Computed values

GGA-PBEsol gives SrMgZn2In2 (space group P-3m1) a density of states within about 0.2 eV of the Fermi energy of 0.399 states/eV per atom.
SevenNet-0 (machine-learned potential) predicts that PuGe3 (space group P4/mmm) has an E_f of -0.29 eV/atom.
rev-vdW-DF2 gives Nb2WTe6 (space group C2/m) (remark: doubtful) a density of states within about 0.2 eV of the Fermi energy of 0.370 states/eV per atom.
PBEsol+DMFT predicts that Ti3NiS6 (space group R-3) has a largest paramagnetic-state d-shell local moment at long times of 0.252 μ_B, a maximum equal-time d-shell moment of 1.508 μ_B and a quasiparticle mass enhancement of 1.348.
MS-PBEl gives Nb2MoS2Se4 (space group P3m1) (uniaxial [11-20] strain of +1.2%) a calculated band gap Eg of 0.00 eV.
LC-ωPBE predicts that C2HCl5 (space group Pnma) (pressure: 2 GPa) has a calculated band gap Eg of 12.21 eV.
r²SCAN gives Ga3AlO6 (space group Cmc21) (remark: doubtful) a harmonic mean of the directional hole effective masses of 1.397 mₑ.
PBEsol+U+D3(BJ)-ATM predicts that gadolinium fluoride (space group P63/mmc) has a net magnetic moment μ of 1.75 Bohr magnetons per atom. Experimentally, GdF3 (Pnma) has a saturation moment per atom of 1.75 μB (powder, 2 K, VSM magnetometry).
r²SCAN predicts that Sn4PbHgSe6 (space group C2/m) has an E_f of -0.39 eV/atom.
GGA-PBEsol gives Sr2ScAuS6 (space group Fm-3m) a density of states within about 0.2 eV of the Fermi energy of 0.559 states/eV per atom.
r²SCAN gives AgTeS2 (space group Pmn21) (+1% equibiaxial strain in (010)) a strain energy Es of 0.657 meV/atom and an average of the two in-plane principal stresses (tension taken as positive) of 0.414 GPa.
SevenNet-l3i5 (machine-learned potential) predicts that Hf3VCo4 (space group P4/mmm) (+1% biaxial strain in the (001) plane) has an atomic volume of 14.9 A^3/atom.